Calculated properties

HSE06 run on Hf3Sn [Pm-3m] (remark: without LO-TO splitting) finished: highest zone-center phonon frequency = 153 cm⁻¹
HSE06 run on Nb4CuSn [I422] (remark: without LO-TO splitting) finished: highest zone-center phonon frequency = 298 cm⁻¹
r2SCAN run on GaAl3N3As [Cm], under 6 GPa pressure (remark: without LO-TO splitting) finished: highest zone-center phonon frequency = 674 cm⁻¹
PBEsol run on Zr2C [P-31m] (remark: without LO-TO splitting) finished: highest zone-center phonon frequency = 553 cm⁻¹
r2SCAN run on Ni3AgN [Pm-3m], (001) plane strained biaxially by -1.5% (remark: without LO-TO splitting) finished: highest zone-center phonon frequency = 574 cm⁻¹
PBEsol run on Ti4Mo4C3N [I4mm] (remark: without LO-TO splitting) finished: highest zone-center phonon frequency = 695 cm⁻¹
HSE06 run on SrHfAu2 [P4/mmm] (remark: without LO-TO splitting) finished: highest zone-center phonon frequency = 133 cm⁻¹
HSE06 run on Ca4Ni [Pm-3m] (remark: without LO-TO splitting) finished: highest zone-center phonon frequency = 193 cm⁻¹
Stillinger-Weber (force field) run on Hg4ZnSeTe4 [R3m] (remark: without LO-TO splitting) finished: highest zone-center phonon frequency = 264 cm⁻¹
r2SCAN run on WPdPt [Cmcm] (remark: without LO-TO splitting) finished: highest zone-center phonon frequency = 233 cm⁻¹
PET-OMat-S (machine-learned potential) run on Mg4PdIn [I422] (remark: without LO-TO splitting) finished: highest zone-center phonon frequency = 256 cm⁻¹
PBEsol run on GaN [P4_2/mnm] (remark: without LO-TO splitting) finished: highest zone-center phonon frequency = 730 cm⁻¹ [observed: GaN (F-43m): highest zone-centre phonon = 552 cm⁻¹]
SevenNet-0 (machine-learned potential) run on TlInCl3 [R3] (remark: without LO-TO splitting) finished: highest zone-center phonon frequency = 229 cm⁻¹
PBEsol run on SnGeSiO6 [P312] (remark: without LO-TO splitting) finished: highest zone-center phonon frequency = 752 cm⁻¹
r2SCAN run on CoNiGeSi3 [R3m] (remark: without LO-TO splitting) finished: highest zone-center phonon frequency = 384 cm⁻¹
PBEsol run on CaSc2SnO6 [R3], in the unit cell of CaY2SnO6 (remark: without LO-TO splitting) finished: highest zone-center phonon frequency = 560 cm⁻¹